Calculated properties

With DFT-PBEsol, we obtain for yttrium ruthenium oxide (Y7RuO12) (P1) (dopant pair: middle) (remark: doubtful) a computed largest energy gap near the Fermi level of 0.717 eV.
With B3LYP, we obtain for a neutral selenium vacancy defect (next to 2 Sn and 1 Zr) in ZrSnS2Se2 (Cc) (supercell size: 24 atoms) a computed largest energy gap near the Fermi level of 0.941 eV and a computed gap between the highest occupied and lowest unoccupied levels of 0.941 eV.
Calculations on Y substituting for Ru in SrRu2O6 (P-31m) (16.7% Y) with r2SCAN0 yield a computed largest energy gap near the Fermi level of 1.790 eV, a computed gap between the highest occupied and lowest unoccupied levels of 0.000 eV, a net spin magnetic moment per cell of 1 μ_B and a maximum atom-resolved spin moment of 2.123 μ_B. Measurements on undoped SrRu2O6 (P-31m) find a band gap of 0.4 eV (single crystal, 10 K, Ru L3 RIXS).
Calculations on Hf2SSe3 (P3m1) with B3LYP yield a computed largest energy gap near the Fermi level of 1.621 eV and a computed gap between the highest occupied and lowest unoccupied levels of 1.621 eV. In the lab, Hf2SSe3 (alloy, P-3m1) shows a band gap of 1.35 eV (300 K, optical absorption edge).
With MS2, we obtain for gallium incorporated on the indium sublattice in indium bismuth oxide (InBiO4) (P2/c) (on 1 of 4 sublattice sites) a computed largest energy gap near the Fermi level of 1.451 eV and a computed gap between the highest occupied and lowest unoccupied levels of 0.000 eV.
With DSH, we obtain for Ga substituting for Mg (site 3 of 3) in Mg4STe3 (Pmn21) (1 in 16) a computed largest energy gap near the Fermi level of 1.814 eV, a computed gap between the highest occupied and lowest unoccupied levels of 1.075 eV, a net spin magnetic moment per cell of 1 μ_B and a maximum atom-resolved spin moment of 0.251 μ_B.
Calculations on a neutral In-on-Al antisite in In2Al2PAs3 (P-4m2) (32-atom cell) with DFT-PBEsol yield a computed largest energy gap near the Fermi level of 0.805 eV and a computed gap between the highest occupied and lowest unoccupied levels of 0.805 eV.
With DFT (LDA), we obtain for TlZnCl3 (C2/m) a computed largest energy gap near the Fermi level of 3.644 eV and a computed gap between the highest occupied and lowest unoccupied levels of 3.644 eV.